DFT results

Ba2OCl2 (Ibam); HSE06; calculated electronic band gap 4.6 eV
Pb2CaTeO6 (R-3); HSE06; formation energy from the elements -1.5 eV/atom
FeMoBr6 (P-31m); r²SCAN+U; volume per atom 32 Å³/atom
VLuO3 perovskite; PBE; mass density 8.22 g/cm3; E_hull (compound itself excluded from the hull) 30 meV atom⁻¹; E_coh per atom 6.65 eV/atom; N(E_F) 0.60 per eV per atom
AuKS2 (C2/c); HSEsol; calculated minimum direct band gap 2.55 eV; mass density 4.52 g/cm3; E_hull (compound itself excluded from the hull) 44 meV atom⁻¹
Pd2MnF6 (Pnnm), transition: Néel; r²SCAN+U fit to orders, Monte Carlo; T_N (fit to magnetic configurations) 283 K
TlRuLa3 (Pm-3m); r2SCAN; mass density 7.38 g/cm3; E_hull (compound itself excluded from the hull) 13 meV atom⁻¹; E_coh per atom 4.41 eV/atom; N(E_F) 0.94 per eV per atom
MoNaCs2F6 (P-6m2); r2SCAN; volume per atom 18 Å³/atom
Ir8Y3B6 (Fmmm); r2SCAN; formation energy from the elements -0.8 eV/atom
Fe3Bi2Na2F17 (P-1); r²SCAN+rVV10; maximum magnetic moment on an individual atom 3.97 Bohr magnetons; magnetization 0.00 T; energy by which FM order is favored over the best competing order -160 meV per magnetic atom
Pt4BaSe6 (C2/m); r2SCAN; calculated electronic band gap 0.6 eV
TlMg4Sb2As (P4/mmm); r2SCAN; mass density 4.62 g/cm3; E_hull (compound itself excluded from the hull) 68 meV atom⁻¹; E_coh per atom 2.56 eV/atom
epsilon-ZrH2 (I4/mmm); r2SCAN; mass density 5.64 g/cm3; E_coh per atom 4.09 eV/atom; N(E_F) 0.18 per eV per atom; vs experiment: density 5.47 g/cm³, cohesive energy 4.19 eV per atom
Mo4SbAs3 (Pm); r2SCAN; mass density 8.85 g/cm3; E_hull (compound itself excluded from the hull) 132 meV atom⁻¹; E_coh per atom 4.34 eV/atom; N(E_F) 0.50 per eV per atom
Ni2LaSr3O8 (Amm2); r2SCAN; volume per atom 13 Å³/atom
Pb3Pd2CoY3 (P-62m); r2SCAN; net magnetic moment μ 0.0 Bohr magnetons per atom
Cr3AlMg2Te8 (P-4m2); r2SCAN; maximum magnetic moment on an individual atom 3.47 Bohr magnetons; magnetization 0.28 T; magnitude of the spin polarisation P at the Fermi energy 76 %; energy by which FM order is favored over the best competing order 13.7 meV per magnetic atom
clinopyroxene FeCaSi2O6; r²SCAN+U; mass density 3.64 g/cm3; E_hull (compound itself excluded from the hull) -10 meV atom⁻¹; vs experiment: density 3.656 g/cm³ (hedenbergite, C-centered clinopyroxene, from unit cell)
FeUSi (Pnma); r2SCAN; formation energy from the elements -0.3 eV/atom
PdIn (Pm-3m); r2SCAN; formation energy from the elements -0.6 eV/atom; vs experiment: formation enthalpy -0.6364 eV/atom (powder, 320 K, liquid-tin solution calorimetry)
SnCuSc (P6_3mc); r2SCAN; net magnetic moment μ 0.0 Bohr magnetons per atom
LaCoAl4 (Pmma); PBE; formation energy from the elements -0.5 eV/atom
PtCoRb2F6 (Fm-3m); r²SCAN+U; maximum magnetic moment on an individual atom 2.58 Bohr magnetons; magnetization 0.08 T
VCo2Sb (Fm-3m); r2SCAN; formation energy from the elements 0.0 eV/atom
Bi3Ba2F13 (I4mm); r2SCAN; mass density 7.12 g/cm3; E_hull (compound itself excluded from the hull) 65 meV atom⁻¹; E_coh per atom 4.34 eV/atom
AlRbF4 (I-42m); PBE; net magnetic moment μ 0.0 Bohr magnetons per atom
K2FeCl6 (I4/mmm); PBE; maximum magnetic moment on an individual atom 1.82 Bohr magnetons; magnetization 0.00 T; energy by which FM order is favored over the best competing order -6 meV per magnetic atom
Al3NiTi2 (P6_3/mmc); r2SCAN; net magnetic moment μ 0.4 Bohr magnetons per atom
KHSO5·H2O (C2/c); r²SCAN+rVV10; formation energy from the elements -1.3 eV/atom
low-temperature phase BiMn; r²SCAN+rVV10; calculated electronic band gap 0.0 eV; vs experiment: band gap 0 eV (low-temperature phase, NiAs type, metallic, no gap)
BaCe2O4 (Fd-3m); r2SCAN; maximum magnetic moment on an individual atom 0.93 Bohr magnetons; magnetization 0.17 T; energy by which FM order is favored over the best competing order 1 meV per magnetic atom
CaFe2Cl6 (C2/m); r²SCAN+U+rVV10 (remark: the magnetic order is undecided); net magnetic moment μ 0.0 Bohr magnetons per atom